Computed values

Calculations on CdGe2HfO5 (space group No. 156) with GGA-PBE yield a computed minimum vertical band gap of 0.333 eV. With HSE06, we obtain for a freestanding sheet of SnPtS4 (uniaxial Δa/a0 = +1%, with a the shortest lattice vector) a computed minimum vertical band gap of 2.638 eV. With GGA-PBEsol, we obtain for LiCu3O2 (space group No. 166) a computed minimum vertical band gap of 1.263 eV. In the lab, unstrained MgTe (β, wurtzite, P63mc) shows a band gap of 3.49 eV (direct). With WC, we obtain for wurtzite MgTe ((11-20) biaxial strain, ε = +2%) a computed minimum vertical band gap of 2.157 eV. Calculations on ZrHf3O8 (space group Cmmm) with r²SCAN yield a computed minimum vertical band gap of 4.337 eV. Experiment gives LiMgN (alloy, Fm-3m) a band gap of 3.2 eV (photoacoustic spectroscopy). Calculations on orthorhombic LiMgN with GGA-PBEsol yield a computed minimum vertical band gap of 2.293 eV. With LDA+U, we obtain for Mg2Pd3O8 (space group No. 186) (in the Mg2Ni3O8 lattice) a computed minimum vertical band gap of 0.815 eV. With r2SCAN+D3(BJ), we obtain for ordered MgS0.5Se0.5 (space group No. 156) (-1% [0001] uniaxial strain) a computed minimum vertical band gap of 3.667 eV.